Pb2SbNbO6 [Amm2, #38] | HSE06@PBE | calculated smallest direct gap 1.209 eV
Sn2LaNaO6 [Fm-3m, #225], pressure: 10 GPa | r2SCAN0 | calculated smallest direct gap 5.537 eV
fluorite TiO2 [Fm-3m] | LDA+U | calculated smallest direct gap 2.238 eV; vs lab value: TiO2 (anatase, I41/amd): smallest direct gap = 3.98 eV (experiment quoted from earlier work)
BiAgS2 [R-3m, #166] | GLLB-SC | calculated smallest direct gap 2.045 eV
zinc-blende CdS [F-43m, #216], -1% [111] uniaxial strain | HSE06 | calculated smallest direct gap 1.730 eV; vs lab value: unstrained CdS (sphalerite, F-43m): band gap = 2.42 eV (298 K)
GeSi2O6 [C2] | HSE03 | calculated smallest direct gap 6.564 eV
Cu2ZnSnS4 [I-4] | r2SCAN+rVV10 | calculated smallest direct gap 0.481 eV
Zr3Si3N8 [C2, #5] | HSE06@PBE | calculated smallest direct gap 2.855 eV